Calculations on V₂O₅ [P1̄] (at 6 gigapascals) with DFT-PBEsol yield a volume of 11 Å³ per atom. As measured, V2O5 (Pmmn) at ambient pressure has a volume of 12.91 Å³/atom (diffraction).
Calculations on Mg₂Be₂SSe₃ [P3m1] with TM yield a hole mass (harmonic mean over directions) of 0.611 m_e.
With GFN1-xTB (tight binding), we obtain for NbS₂ [R3̄m] (biaxially strained by -1% in the (0001) plane) a volume of 16 Å³ per atom.
With PET-OMAD-S (machine-learned potential), we obtain for ZnAu₂Al [Cm] a volume of 16 Å³ per atom.
Calculations on Ga3AlAsSb3 [P3m1] with PET-OMAD-S (machine-learned potential) (remark: without LO-TO splitting) yield a top optical phonon of 320 cm⁻¹.
Calculations on Nb₂WMo [Pmmm] with PET-OMAD-S (machine-learned potential) yield a bulk modulus of 210 GPa.
Calculations on CoNi₇ [Fm3̄m] with PBEsol+SOC yield a density of states within about 0.2 eV of the Fermi level of 1.539 states/eV per atom, a largest spin moment on one atom of 1.682 μB and a largest orbital moment on one atom, in size of 0.090 μB.
Calculations on AgGaSe2O8 [C2/m] (-3% biaxial strain in the (001) plane) with DFT-r2SCAN yield an energy relative to the unstrained cell of 11.27 meV/atom and a mean in-plane stress, positive in tension of -4.656 GPa.
Calculations on HgP₂ [Pna2₁] with DFT-r2SCAN (remark: without LO-TO splitting) yield a top optical phonon of 463 cm⁻¹.
Calculations on In₃GaTe₁₀ [Cm] with HSE06+D3(BJ) (remark: doubtful: it includes the strain energy of another functional's geometry) yield an energy of mixing from In2Te5 and Ga2Te5 in the Cc structure of 3.117 meV/atom.
Calculations on Ti4FeZn [P4/mmm] with vdW-DF-C09 yield a density of states within about 0.4 eV of the Fermi level of 0.818 states/eV per atom.
Calculations on LaSn₃P₄ [Pm3̄m] with DFT-PBEsol (remark: doubtful: the cell and its end members may not have kept one structure) yield an energy of mixing from SnP and LaP in the Fm-3m structure of 115.9 meV/atom.
With MGGAC, we obtain for Ge₃SnTe₄ [I4̄2m] a density of states within about 0.2 eV of the Fermi level of 0.423 states/eV per atom.
With DFT-r2SCAN, we obtain for Zr₄NiGe [I422] a resistivity times mean free path, ρλ (along c) of 14.33 10⁻¹⁶ Ω m².
Calculations on KLaSeTe [R3m] with DFT-r2SCAN yield a density of 4.473 g/cm³, a mean distance to the nearest neighbour of 3.189 Å, a lattice constant a of 4.566 Å, a lattice constant c of 23.72 Å and a mean distance from the K site to its 6 nearest neighbours of 3.466 Å.
With PBEsol+D3(BJ), we obtain for LiHgBr₃ [C2/m] (biaxially strained by -1% in the (001) plane) an energy relative to the unstrained cell of 0.481 meV/atom and a mean in-plane stress, positive in tension of -0.305 GPa.
Calculations on CaHgBr2 [R-3m] (on the lattice of CaHgI2) with DFT-r2SCAN (remark: without LO-TO splitting) yield a top optical phonon of 200 cm⁻¹.
With DFT-PBEsol, we obtain for ScAlN₂ [Pmc2₁] ([010] axis strained uniaxially by -0.75%) a lattice constant a of 3.395 Å, a density of 3.535 g/cm³, a mean distance to the nearest neighbour of 1.934 Å, a shortest distance from Al to its first shell of neighbours of 1.869 Å and a longest distance from Al to its first shell of neighbours of 1.960 Å.
With PET-MAD-S 1.6 (machine-learned potential), we obtain for Na₂Mg₂AsSb [P4mm] a lowest optical phonon at the zone centre (negative if imaginary) of 78.31 cm⁻¹.
Calculations on MgZn3Te4 [R3m] with DFT-HSE06 yield a lowest optical phonon at the zone centre (negative if imaginary) of 32.20 cm⁻¹.
With DFT-PBEsol, we obtain for Ba₂AuSb [P4/mmm] (in the unit cell of Sr₂AuSb) a resistivity times mean free path, ρλ (in the basal plane) of 44.14 10⁻¹⁶ Ω m² and a resistivity times mean free path, ρλ (along c) of 19.14 10⁻¹⁶ Ω m².
Calculations on MgCN₂ [R3̄m] (biaxially strained by +1.5% in the (0001) plane) with DFT-HSE06 yield a strain normal to the (0001) plane of -0.449 %.
Calculations on Nb₁₁Os [Immm] with DFT-PBEsol yield a lowest optical phonon at the zone centre (negative if imaginary) of 115.0 cm⁻¹.
Calculations on KAuSe₂ [P4/mbm] (biaxially strained by -3% in the (100) plane) with BEEF-vdW yield a volume of 29 Å³ per atom. Experiment gives unstrained KAuSe2 (P4/mbm) a volume of 27.16 Å³/atom (diffraction).
Calculations on CoRh₂Pt [I4̄m2] with DFT-HSE06 (remark: doubtful: the run may have ended in a false, metastable or unconverged electronic or spin state) yield a lowest optical phonon at the zone centre (negative if imaginary) of -282.3 cm⁻¹.
With B3LYP, we obtain for Mg₄ZnO₅ [Immm] a calculated band gap of 5.6 eV.
With DFT-PBEsol, we obtain for Sr₂SiGeO₆ [Fm3̄m] an energy of formation of -2.6 eV per atom.
With DFT-r2SCAN, we obtain for YRhC₂ [Amm2] ([010] axis strained uniaxially by -2%) a volume of 13 Å³ per atom.
Calculations on CsK₃SSe [R3m] with DFT-PBEsol yield a volume of 38 Å³ per atom.
With DFT-PBEsol, we obtain for Ga₄B₂As₃Sb₃ [P3m1] (biaxially strained by +0.5% in the (0001) plane) a volume of 23 Å³ per atom.
With DFT-PBEsol, we obtain for ZnHg₃Se₄ [P4̄3m] a mean lattice thermal conductivity at 300 K of 1.277 W/(m K) and a mean lattice thermal conductivity at 300 K with a single isotope of each element of 1.280 W/(m K).
Calculations on InGa₅BN₇ [R3m] with DFT-PBEsol yield a mean electron mass of 0.16 electron masses.